Simulation summary

crystal, symmetry, system, theory, result, experimental value
Li2TaNbO4, Amm2, -, r²SCAN+rVV10, bulk modulus 175 GPa, -
AlCo5Y12, "Immm, orthorhombic", -, DFT (r2SCAN), computed band gap 0.00 eV, -
Al2PI2Br, "I-42d, tetragonal", -, PBE0, net magnetic moment 0.00 μB per atom, -
InI, "Pnma, orthorhombic", -, HSE06+D3, volume 34.4 Å³ per atom, InI (Cmcm): volume 37.35 Å³/atom (diffraction)
CuNd2KS4, "Cmcm, orthorhombic", "neutral S vacancy defect, S-rich", DFT (r2SCAN), formation energy 3.96 eV, -
AlMg2Ca2LiN4, "P2_1/c, monoclinic", -, DD-r²SCANH, computed band gap 4.45 eV, -
CuNiC4N4, "Cmcm, orthorhombic", -, r²SCAN+rVV10, net magnetic moment 0.00 μB per atom, -
Pt2Br3F5, "P2_1, monoclinic", -, rev-vdW-DF2, volume 18.5 Å³ per atom, -
Rb2Ge2Se5, "Cm, monoclinic", -, r²SCAN+rVV10, formation energy -0.77 eV per atom, -
BiAg3F6, "P2_1/c, monoclinic", -, r²SCAN+rVV10, density 7.00 g/cm³; energy above competing phases 74 meV/atom; cohesive energy 3.44 eV/atom, -
Pt6NiCoMn8, "Cmmm, orthorhombic", -, DFT (r2SCAN), shear modulus 93 GPa; Young's modulus 235 GPa, -
Sn3SiS8, "C2/m, monoclinic", -, hybrid DFT (HSE06), computed band gap 1.93 eV, -
Cu2Sb-type AlMnGe, "P4/nmm, tetragonal", -, DFT (r2SCAN), largest atomic moment 2.56 μB; magnetisation 0.62 T; size of the spin polarisation at Fermi level 46 %; lead of parallel spins over the best other order 25 meV per magnetic atom, "ordered moment 1.7 μB (Cu2Sb type, for Mn, M(I) site), saturation magnetisation 0.369 T (tetragonal, single crystal, 298 K, magnetization curves)"
B2 SrO, -, -, r²SCAN+rVV10, density 5.84 g/cm³; energy above competing phases 358 meV/atom; cohesive energy 5.08 eV/atom, "SrO (Fm-3m): density 5.009 g/cm³ (298 K), cohesive energy 239.8 kcal/mol (atomization energy per formula unit)"
Y2I2Cl(001) slab, "C2/m, monoclinic", -, r²SCAN+rVV10, surface energy 0.11 J/m², -
ThTe, Pm-3m, -, r²SCAN+rVV10, volume 28.4 Å³ per atom, volume 27.96 Å³/atom (diffraction)
Al5Ir3Li4, "Imm2, orthorhombic", H at an interstitial site, DFT (r2SCAN), binding energy of one added H atom -0.13 eV; volume that one added H atom takes up 4.0 Å³; change of the cell's net moment with one H atom added 0.00 μB, -
Hf12O23, "Cm, monoclinic", -, DFT (r2SCAN), volume 14.3 Å³ per atom, -
Si3N4, "R-3, rhombohedral", -, DFT (r2SCAN), net magnetic moment 0.00 μB per atom, -
VUAgO6, "P2_1/c, monoclinic", -, DFT (r2SCAN), formation energy -2.48 eV per atom, -
MoS2, "P-6m2, hexagonal", -, r²SCAN+rVV10, binding energy of a hydrogen-like acceptor 156.9 meV; orbital radius of a hydrogen-like acceptor 4.9 Å; binding energy of a hydrogen-like donor 207.7 meV; orbital radius of a hydrogen-like donor 3.7 Å; static permittivity that screens a point charge 9.3, -
Hg9Cd9Zn2Te4S16, P2, -, r²SCAN+rVV10, bulk modulus 58 GPa, -
GeSi7, "R-3m, rhombohedral", -, hybrid DFT (HSE06), computed least direct gap 1.08 eV; computed band gap with spin-orbit coupling 1.06 eV, -
SnAlSrN3, "Pmc2_1, orthorhombic", -, hybrid DFT (HSE06), computed least direct gap 2.42 eV; computed band gap with spin-orbit coupling 2.39 eV; density 5.13 g/cm³; energy above competing phases 65 meV/atom, -